Simulation summary

At the vdW-DF2 level, GaN (gallium nitride) (+1.5% biaxial strain in the (0001) plane, other dimensions held) shows a lowest optical phonon frequency at Γ (imaginary shown as negative) of 125.8 cm⁻¹.

At the PBE+D3(BJ) level, S (sulfur) (space group No. 154) (-1.5% uniaxial strain along [1-100]) shows an atomic volume of 23.2 Å³/atom. Measurements on unstrained S (Fddd) find a volume of 25.32 Å³/atom (diffraction).

At the CHGNet 0.3.0 (machine-learned potential) level, Te2MoO9 (space group Cmmm) (remark: without LO-TO splitting) shows a highest Γ-point phonon frequency of 892 cm⁻¹.

At the PBEsol level, TaW (space group No. 65) shows an atomic volume of 16.5 Å³/atom.

At the r²SCAN level, Hf4Al3C6 (space group No. 194) shows an atomic volume of 11.9 Å³/atom.

At the HSE06 level, InGa2PAs2 (space group No. 156) (+2% uniaxial strain along [11-20]) (remark: doubtful: the step to a band edge, which was taken from another method's bands, may not hold here) shows a calculated energy band gap of 0.32 eV.

At the PBE level, Ag2TiWS6 (space group R3) (on the lattice of Ag2HfWS6) shows an effective mass of electrons of 0.71 m_0.

At the PET-OMat-S (machine-learned potential) level, TlInTi2S6 (space group No. 25) (remark: doubtful: it relaxed to a cell whose proportions differ from the given one's by over 8%) shows a heat of formation of -0.75 eV per atom.

According to PET-OMAD-S (machine-learned potential), silicon-XII (+1% uniaxial strain along [0001], other dimensions held) (remark: without LO-TO splitting) has a highest Γ-point phonon frequency of 480 cm⁻¹. In the lab, unstrained Si (diamond, Fd-3m) shows a highest zone-centre phonon of 520.2 cm⁻¹ (single crystal, 298 K, Raman scattering).

At the SevenNet-l3i5 (machine-learned potential) level, beta-quartz GeO2 (space group P6222) shows an energy relative to the Ima2 phase of 39.25 meV/atom.

At the r²SCAN level, NaLa4CoO8 (space group No. 65) shows a net magnetization of 0.00 μB/atom.

According to PET-OMat-S (machine-learned potential), ScAlN2 (space group No. 160) (+0.75% biaxial strain in the (10-10) plane) has a strain energy of 1.407 meV/atom and a mean biaxial stress (tension positive) of 2.291 GPa.

At the rev-vdW-DF2 level, Sb2O3 (space group Fd-3m) (+0.5% biaxial strain in the (001) plane) (remark: doubtful) shows a hole conductivity effective mass (directional harmonic mean) of 2.178 m_0.

According to r²SCAN, InP (indium phosphide) has a Hill shear modulus of 34.84 GPa, a VRH-averaged elastic modulus E of 89.22 GPa, a C11 of 97.59 GPa, a C12 of 52.74 GPa and a C44 of 46.82 GPa. Experimentally, it has a shear modulus of 34 GPa, a Young's modulus of 89 GPa, a C11 of 101.1 GPa (298 K), a C12 of 56.1 GPa and a C44 of 46 GPa (single crystal, 298 K).

According to LDA, W2S3Te (space group No. 156) (+0.5% uniaxial strain along [1-100]) has a calculated energy band gap of 0.40 eV.

At the PBE level, RuCu (space group No. 187) shows a mass per unit volume of 10.40 g/cm3, a ⟨d_NN⟩ of 2.637 Å, a lattice parameter a of 2.637 Å, a lattice parameter c of 4.365 Å and an avg. NN distance at the Ru site (12 neighbors) of 2.649 Å.

According to MACE-MPA-0 (machine-learned potential), LaGe3 (space group No. 221) has a lowest optical phonon frequency at Γ (imaginary shown as negative) of -66.47 cm⁻¹.

According to PBE, NbTiSi2 (space group Cmmm) has an atomic volume of 15.4 Å³/atom.

At the r²SCAN+SOC level, LiIrIn2 (space group Fm-3m) shows a D(E) averaged from about 0.2 eV below to about 0.2 eV above E_F of 0.354 states/eV per atom and a mean magnitude of the group velocity on the Fermi surface of 8.798 10⁵ m/s.

At the GW (G0W0@PBE) level, ZnSiN2 (space group R-3m) (-3% biaxial strain in the (0001) plane) shows a calculated energy band gap of 3.67 eV.

At the PBEsol level, Fe2InP (space group No. 4) (-2.4% biaxial strain in the (100) plane, other dimensions held) (remark: doubtful) shows a strain energy of 14.72 meV/atom.

According to PW91, W6Ir5Pt (space group No. 25) (at 5 GPa) has an atomic volume of 15.1 Å³/atom.

At the SevenNet-l3i5 (machine-learned potential) level, Ga2Al2GeO8 (space group No. 8) shows a heat of formation of -2.25 eV per atom.

At the r²SCAN+rVV10 level, Sn2PtS3Se3 (space group Cm) (+1.6% biaxial strain in the (001) plane) shows a calculated energy band gap of 1.03 eV.

According to LDA, ReTe2 (rhenium ditelluride) (space group No. 205) has a net magnetization of 0.00 μB/atom.

At the LDA level, InAl2PAs2 (space group No. 44) shows an effective mass of electrons of 0.08 m_0.

At the PBE level, TiNbCrN3 (space group No. 44) shows a net magnetization of 0.33 μB/atom.

According to PBE+D3(BJ), Zn4S2SeTe (space group No. 156) (+3% uniaxial strain along [0001]) has a calculated min. direct gap of 0.196 eV.

At the PBE level, Ta2O5 (tantalum pentoxide) (space group No. 25) shows an effective mass of electrons of 0.58 m_0.

At the PBE level, Sr2Bi2O4BrCl (space group Amm2) (-2.25% biaxial strain in the (001) plane) shows a hole conductivity effective mass (directional harmonic mean) of 2.529 m_0, a strain energy of 8.745 meV/atom and a mean biaxial stress (tension positive) of -2.835 GPa.

At the MACE-MPA-0 (machine-learned potential) level, SiGe (space group No. 186) (on the lattice of SiSn) shows a C44 of 26.87 GPa, a ν (Hill average) of 0.100, a speed of sound (longitudinal, polycrystalline) of 4.565 km/s, a transverse elastic wave velocity in the polycrystal of 3.042 km/s and a Debye temperature from elastic constants of 328.6 K.

According to PBE, Sr2TiNbSe6 (space group P4/mmm) has a heat of formation of -1.18 eV per atom.